DFT results

| formula | space group | case | method | remark | result | measured |
|---|---|---|---|---|---|---|
| ZrNbFe4 | F-43m, No. 216 | - | r2SCAN, at 300 K with vibrations | - | mean atomic volume at T = 300 K (r²SCAN, lattice vibrations included) 14.41 A^3/atom | - |
| La2ZnPdO6 | P21/c | - | Boltzmann equation in r2SCAN | - | coherence fraction κ_C/(κ_P + κ_C) at 300 K from r2SCAN BTE calculations 11.48 %; lattice thermal conductivity anisotropy ratio κ_max/κ_min at 300 K (BTE, r2SCAN) 1.32; smallest eigenvalue of the κ_L tensor at 300 K (r2SCAN-BTE) 3.25 W/mK; mean phonon Γ/ω at 300 K (r2SCAN BTE) 2.82 %; κ_l,avg at T = 300 K (r²SCAN) 3.87 W/mK | - |
| Mg2CdSeS2 | Cmc21, No. 36 | - | r²SCAN | - | B_0 56 GPa | - |
| ordered Sr0.25Ca0.75O | Cmmm, No. 65 | temperature: 600 | r²SCAN | - | phonon thermal conductivity along the c axis at 600 K from r2SCAN Boltzmann transport calculations 4.80 W/mK | - |
| Co20Al3B6 | Fm-3m | - | r²SCAN | - | modulus of elasticity in shear 109 GPa; modulus of elasticity in tension 280 GPa | - |
| Th2C2As | C2/m, No. 12 | - | r²SCAN | - | volumetric mass density 9.28 g/cm³; energy above the lowest-energy combination of other phases 9 meV atom⁻¹; E_coh 6.91 eV atom⁻¹; D(E_F) 0.31 per eV per atom | - |
| Zn3Ta2O8 | C2/c, No. 15 | - | r2SCAN, Reuss's bound at 300 K | - | Reuss bulk modulus K_R at 300 K (r2SCAN) 143.3 GPa | - |
| (20-21) Zr2GaN surface | P63/mmc, No. 194 | - | r²SCAN | - | surface energy γ 1.7 J m⁻² | - |
| Ti2AlC MAX phase | P63/mmc | - | r²SCAN | - | modulus of elasticity in shear 124 GPa; modulus of elasticity in tension 290 GPa | shear modulus = 118 GPa, Young's modulus = 277 GPa (polycrystal, ultrasonic speeds of sound) |
| HfCl2 | R3m, No. 160 | - | HSE06+D3 | - | net magnetization 0.0 μB/atom | - |
| SnVO4 | I41md, No. 109 | - | HSE06, on the structure from r2SCAN+U, of the electrons alone, at long wavelengths | - | n 2.327; refractive index anisotropy (Δn) 0.052 | - |
| InSiTe | R-3m, No. 166 | bands: hse06, direction: fastest, kelvin: 300, field: 20, length: 50, height: 0.3 | ensemble Monte Carlo (on r2SCAN's valleys corrected by HSE06, with an input set by hand) | with an input chosen by hand | electron mobility parallel to the electric field (Monte Carlo) 500 cm²/Vs | - |
| CaCu4P2 | P42/mnm | (221) surface | r²SCAN | - | surface energy γ 1.0 J m⁻² | - |
| CuFeO3 | Pnma | - | r2SCAN+U | - | volume per atom 11 A^3/atom | - |
| (0001) La2Co2Cl surface | P-6m2, No. 187 | - | r²SCAN | - | work function φ 3.3 eV | - |
| Ga3AlP4 | I-42m | - | r2SCAN+rVV10 | without LO-TO splitting | highest phonon wavenumber at q = 0 (without LO–TO splitting) 449 1/cm | - |